Simulation summary

compound; symmetry; system; theory; remark; V/N [Å³/atom]; measured
ordered Hg₀.₅Cd₀.₅Te; P4̄m2, #115; -; MACE-MPA-0 (machine-learned potential); -; 36.9; -
HfInNaF₆; P312, #149; -; r2SCAN; -; 18.0; -
InAuNi; Imma, #74; uniaxial strain ε = +0.8% along [010]; WC; -; 18.2; -
Cd5Be3Se6Te2; R3m; -; PBEsol; -; 25.1; -
GaCu2Ag; P4/mmm; -; PET-OMat-S (machine-learned potential); -; 14.2; -
OsCdBr₆; R3̄, #148; -; PBEsol; -; 25.8; -
disodium hexafluoroiridate; P3̄1m, #162; +0.5% (0001) biaxial strain; r2SCAN; -; 13.3; -
C₂₀H₈Se₂; P2₁/c, #14; -; r2SCAN+D3(BJ)-ATM; -; 11.0; -
ZrSc₂Cd; P4/mmm, #123; -; r2SCAN; -; 22.9; -
AgTiHf; P4/mmm, #123; -; MACE-MPA-0 (machine-learned potential); -; 19.0; -
Ni₅PtFeMn; Amm2, #38; uniaxial strain ε = +1% along [100]; PBEsol; -; 11.4; -
FeMnBaP₂O₈; R3, #146; -; CHGNet 0.3.0 (machine-learned potential); not the ground state; 13.1; -
Al₃Ga₅Se₇S; P3m1, #156; under an applied pressure of 0.5 GPa; rev-vdW-DF2; -; 24.1; -
WSnO4; Pnna; -; MACE-MPA-0+D3(BJ) (machine-learned potential); -; 14.1; volume 13.65 Å³/atom (diffraction)
PdNiMg₂O₆; R3, #146; -; PBEsol; -; 9.9; -
Hg3Zn3Se4Te2; Cm; +0.8% biaxial strain in the (100) plane; PBEsol; -; 27.6; -
SnGe₂SiSe₈; P4̄, #81; -1% (100) biaxial strain; PBEsol; -; 27.1; -
Pd₃Co₅; R3m, #160; under an applied pressure of 5 GPa; PBEsol; -; 12.0; -
1T-stannic sulfide; -; -; LDA; -; 21.4; -
RuCo₂IrSi₄; Pmmm, #47; under an applied pressure of 15 GPa; PBEsol; -; 11.1; -
MoTaSi₂C₄; P3m1, #156; ordered P3m1 structure with 20% unlike-atom pairs; PBEsol; -; 11.7; -
scheelite-type barium molybdate(VI); I4₁/a, #88; -; HSE06; -; 16.8; volume 16.67 Å³/atom (298 K, diffraction)
Al₈NiTa₂Ti; Pmm2, #25; -; PET-OMat-S (machine-learned potential); -; 15.5; -
NiCoY₂; P4/mmm, #123; -; SevenNet-l3i5 (machine-learned potential); -; 19.2; -